Computed values

FeB [Pnma] by PBEsol => net magnetic moment μ 0.56 μB/atom [measured: saturation moment per atom 0.55 μB (beta-FeB type, 4 K, magnetometry)]
Be3TeSe2 [Cmc21], carriers: holes by HSE06 with spin-orbit coupling where it matters, at 300 K => valence-band DOS effective mass m_d* from HSE06 0.52 m_0
Ba3LaBC25F5 [P3] by r2SCAN => area-weighted mean surface energy from the Wulff construction 0.60 J m-2, area fraction of the dominant facet family in the Wulff shape 62 %, ECS flatness 7.98, elongation of the equilibrium crystal habit 1, E_f of a 5 nm nanoparticle -0.823 eV/atom
Zn2Sn2SbP3 [C2] by r2SCAN+rVV10 => enthalpy of formation -0.19 eV/atom
cation-ordered orthorhombic ZnTiN2, neutral Ti monovacancy (V(Ti)) by r2SCAN => M_tot(with vacancy) − M_tot(pristine) 0.00 μB
LiBeSnPN4 [Pc] by r2SCAN => mass density 4.63 g/cm3, ΔE vs. competing phases 28 meV atom⁻¹, E_coh 4.62 eV/atom
ZnAlP3 [Pnn2] by HSE06 => theoretical E_gap 1.87 eV
Au2AlGe3As [Pmma] by r2SCAN => enthalpy of formation -0.11 eV/atom